Computed values

| Formula | Symmetry | Case | measured | Theory | Remark | Result |
|---|---|---|---|---|---|---|
| SnPb3Se4 | C2/m, #12 | - | - | GFN1-xTB (tight binding) | - | volume 25.0 Å³/atom |
| VPSe | Immm, #71 | - | - | MS0 | - | density of states within about 0.2 eV of the Fermi level 0.418 states/eV per atom; spin polarisation near the Fermi level 18.55 %; largest spin moment on one atom 0.801 μB |
| Ca4Zn2N2AsP | Pm | on the lattice of Sr4Zn2N2AsP | - | DFT-HSE06 | - | calculated band gap 1.28 eV |
| PtNiAl3 | P3m1, #156 | - | - | DFT (LDA) | - | volume 14.5 Å³/atom |
| Ni3Pt2Pd3 | R3m, #160 | in the ferromagnetic phase | - | DFT-r2SCAN | - | calculated band gap 0.00 eV |
| Pd3Co | Cmmm, #65 | - | Pd3Co (phase not stated): ordered moment 2 μB (for Co, neutron diffraction) | DFT-HSE06 | - | density of states within about 0.2 eV of the Fermi level 0.427 states/eV per atom; spin polarisation near the Fermi level -44.16 %; shear modulus (Hill average) 57.00 GPa; Young's modulus (Hill average) 152.0 GPa; largest spin moment on one atom 2.612 μB; Poisson's ratio (Hill average) 0.334 |
| C20H12Br2N4O4 | Cc, #9 | - | - | DFT (LDA) | - | hole mass (harmonic mean over directions) 3.090 m_e |
| Cu7Ni | I4/mmm, #139 | - | - | DFT-PBEsol | - | lowest optical phonon at the zone centre (negative if imaginary) 136.4 cm⁻¹ |
| Ni9Ir2Cr | P4/mmm, #123 | - | - | DFT-PBEsol | - | transverse speed of sound in a polycrystal 3.108 km/s; elastic Debye temperature 463.0 K |
| eta-AuSn4 | Ccce | +1% biaxial strain in the (001) plane | unstrained AuSn4 (Aea2): volume 24.84 Å³/atom (diffraction) | DFT-PBEsol | - | volume 25.1 Å³/atom |
| SnCuPd2 | P4/mmm, #123 | external pressure of 6 GPa | - | DFT-HSE06 | - | density of states within about 0.2 eV of the Fermi level 0.309 states/eV per atom; mean Fermi velocity 8.828 10⁵ m/s |
| Al3Zr2Hf2 | P6/mmm, #191 | (0001) biaxial strain, ε = +2% | - | DFT-r2SCAN | - | strain normal to the (0001) plane -1.056 % |
| Mo4RuNb3 | P4/mmm, #123 | - | - | MACE-MPA-0 (machine-learned potential) | - | bulk modulus 268 GPa |
| AlAuPtY3Mg3 | P-6, #174 | - | - | DFT-r2SCAN | - | reflectance at 589 nm 62.11 %; refractive index at 589 nm 2.431; extinction coefficient at 589 nm 3.728; refractive index at 193 nm 1.138; extinction coefficient at 193 nm 1.927 |
| MgSc4Ir2 | R-3m | - | - | MACE-MPA-0 (machine-learned potential) | - | shear modulus (Hill average) 20.91 GPa; Young's modulus (Hill average) 58.46 GPa; elastic constant C11 124.6 GPa; elastic constant C12 96.19 GPa; elastic constant C13 74.65 GPa; elastic constant C33 120.8 GPa |
| PtNiCo2Hf4 | Pm, #6 | external pressure of 5 GPa | - | OFR2 | - | density of states within about 0.2 eV of the Fermi level 0.687 states/eV per atom |
| InCsSe3 | Cc, #9 | - | - | DFT-HSE06 | - | volume 38.0 Å³/atom |
| AlAu3 | I4/mmm, #139 | - | - | DFT-r2SCAN | - | volume 16.7 Å³/atom |
| C6H22F4N2Sn | P-1, #2 | - | - | PET-MAD-S 1.6+D3(BJ) (machine-learned potential) | - | volume 8.5 Å³/atom |
| HgAg4Ge2O7 | Cc, #9 | - | - | DFT-r2SCAN | - | energy of formation -0.87 eV/atom |
| Ni2CoLa6Ba3 | P-31m, #162 | - | - | DFT-PBEsol | - | lowest optical phonon at the zone centre (negative if imaginary) 11.22 cm⁻¹ |
| TiK2Br6 | I4/m, #87 | - | - | DFT-PBEsol | doubtful | mean electron mass 1.84 m_e |
| Sn2Ge3Se2Te3 | C2/m, #12 | - | - | PET-OMAD-S (machine-learned potential) | - | lowest optical phonon at the zone centre (negative if imaginary) -68.00 cm⁻¹ |
| GeGaPSe | P3m1 | - | - | DFT (LDA) | - | volume 21.9 Å³/atom |